Simulation summary

Crystal	Symmetry	System	Theory	Result	experiment
Co5Pd2Ni5	C2/m	-2% biaxial strain in the (010) plane	PET-OMat-S (machine-learned potential)	strain energy 7.444 meV/atom; average in-plane stress (tensile positive) -5.374 GPa	-
MgCu2SnS4	P-42m, tetragonal	-	DFT-PBEsol	atomic volume 20 Å3/atom	-
Li2SrNb2O7	I4/mmm, tetragonal	(001) in-plane biaxial strain of +1%	DFT-HSE06	a 3.976 Å; c-axis lattice parameter 17.91 Å; ρ_calc 4.682 g/cc; average distance from each atom to its closest neighbor 2.028 Å; min. Li–1NN distance 2.064 Å; longest center-to-vertex distance in the Li coordination polyhedron 2.064 Å	unstrained Li2SrNb2O7 (I4/mmm): a = 3.958, c = 18.011 Å (diffraction)
BaSrSbBr	R3m, rhombohedral	-	DFT-HSE06	computed Eg^dir 1.875 eV; shear modulus (VRH average) 11.17 GPa; Hill-averaged Young's modulus 28.64 GPa; C11 42.74 GPa; C12 17.20 GPa; C13 14.01 GPa	-